First-principles data

DFT-HSE06 predicts that PdNi3Si8 in Pm-3m has a calculated band gap of 0.00 eV.
MACE-MPA-0 (machine-learned potential) gives Pd3LiNaO4 in Imm2 an elastic Debye temperature θD of 333.5 K.
PBEsol+DMFT predicts that Ga3RuMg2 in R-3m ((0001) in-plane biaxial strain of -3%) has a maximum dynamically screened moment of a d shell in the paramagnetic state of 0.071 μB, a largest instantaneous d-shell moment m_inst of 1.367 μB and a mass enhancement factor of 1.075.
DFT-HSE06 predicts that InPdHf2 in P4/mmm has a calculated band gap of 0.00 eV.
PET-MAD-S 1.6 (machine-learned potential) gives ZrRb2ClI4Br in I4mm a formation energy per atom of -1.76 eV atom⁻¹.
DFT-HSE06 gives Fe2Al in I4/mcm a formation energy per atom of 0.12 eV atom⁻¹.
DFT-r2SCAN gives HfMnO3 in R-3 (using the MnPtO3 cell parameters) a magnetic moment of 0.00 μB/atom.
DFT-PBEsol predicts that K2AgIrCl6 in P-3m1 has a formation energy per atom of -1.13 eV atom⁻¹.
DFT (LDA) predicts that PtSn2S3Se3 in P3m1 (remark: doubtful: it includes the strain energy of another functional's geometry) has a formation energy per atom of -0.42 eV atom⁻¹.
MS1 gives AuTi3N in Pm-3m (under biaxial strain of +3% in the (001) plane, other dimensions fixed) a DOS within ~0.2 eV of EF of 0.579 states/eV per atom, a spin polarization near EF of 42.34 %, a largest atomic spin magnetic moment of 0.412 μB, an E_strain of 26.43 meV/atom and a direction-averaged in-plane stress σip (positive for tension) of 10.24 GPa.
optB88-vdW gives Cu2P in Fm-3m a calculated band gap of 0.00 eV.
SevenNet-l3i5 (machine-learned potential) predicts that Cu2Pt3 in P-3m1 has a cell volume per atom of 14.3 Å^3/atom.
DFT-PBEsol gives ScZn3InO6 in R3m a cell volume per atom of 12.4 Å^3/atom.
HISS gives Mn3Nb2Ge in R-3m (remark: doubtful) a cell volume per atom of 16.5 Å^3/atom.
Experimentally, NiHg (P4/mmm) has a volume of 13.99 Å³/atom (diffraction). DFT-HSE06 predicts that NiHg in Pm-3m has a cell volume per atom of 15.1 Å^3/atom.
DFT-r2SCAN predicts that AlYN2 in P3m1 has a reciprocal of the direction-averaged inverse hole effective mass of 1.810 m_0.